Computed values

DFT (PBEsol) run on rhombohedral CdCoO2 (R-3m), +2.4% isotropic strain within the (0001) plane finished: volume = 11.1 Å³ per atom
DFT (PBEsol) run on tetragonal TaSbO5 (I4mm) (remark: without LO-TO splitting) finished: highest optical phonon frequency at Γ = 994 cm-1
SCAN run on rhombohedral ordered Sn0.25Si0.75 (R3m), under uniaxial strain of +3% in the [0001] direction finished: volume = 23.9 Å³ per atom
DFT (PBEsol) run on V3InN4 (Pm-3m) (remark: not the ground state) finished: volume = 9.7 Å³ per atom
GW (G0W0 from PBE) run on trigonal ordered In0.5Ga0.5N (P3m1) finished: calculated band-gap energy = 0.76 eV; vs lab value: In0.5Ga0.5N (alloy, wurtzite, P63mc): band gap = 1.75 eV (film, 295 K, optical absorption)
MACE-MPA-0 (machine-learned potential) run on trigonal ordered Cd0.5Zn0.5Se (P3m1) finished: G_VRH = 18.03 GPa, VRH-averaged elastic modulus E = 47.97 GPa, C11 = 70.39 GPa, C12 = 37.09 GPa, C13 = 29.08 GPa, C33 = 93.70 GPa
DFT (PBE) run on TiC3O8 (Cmmm) finished: calculated band-gap energy = 0.82 eV
DFT (PBEsol) run on Ti3Co2Al2 (C2/m), -0.75% biaxial strain in the (001) plane finished: cell length a = 10.31 Å, cell parameter along the b axis = 2.872 Å, lattice parameter c = 6.631 Å, calculated density = 5.477 g cm⁻³, average nearest-neighbor distance = 2.496 Å, smallest first-neighbour distance of aluminum = 2.458 Å
DFT (PBEsol) run on trigonal ordered InP0.25As0.25Sb0.5 (P3m1) finished: cell length a = 4.415 Å, lattice parameter c = 14.51 Å, calculated density = 5.481 g cm⁻³, average nearest-neighbor distance = 2.672 Å
DFT-LDA run on Sn2SrCaZr4O12 (I4/mmm) finished: volume = 13.8 Å³ per atom
DFT (PBE) run on rhombohedral La2BiAlO6 (R-3) finished: volume = 14.1 Å³ per atom
PBE+D3(BJ) run on B-Nb2O5 (C2/c) (remark: doubtful) finished: average nearest-neighbor distance = 1.863 Å, d_min(Nb–any atom) = 1.807 Å
DFT (PBE) run on monoclinic ordered W0.25Mo0.75O3 (Pm) finished: CBM effective mass = 0.87 m0
DFT (PBE) run on orthorhombic Ba2ZnS3 (Pnma), -1.5% isotropic strain within the (001) plane finished: first-shell Zn bond distance (max.) = 2.464 Å, strain along the (001) plane normal = 1.147 %
DFT (PBEsol) run on Hf3W3Al2C4 (P3m1) finished: electronic density of states near the Fermi level (within about 0.4 eV) = 0.373 states/eV per atom
DFT (PBE) run on NiCu2AuSn2 (I4mm), on the lattice of AgCu2AuSn2 finished: calculated band-gap energy = 0.00 eV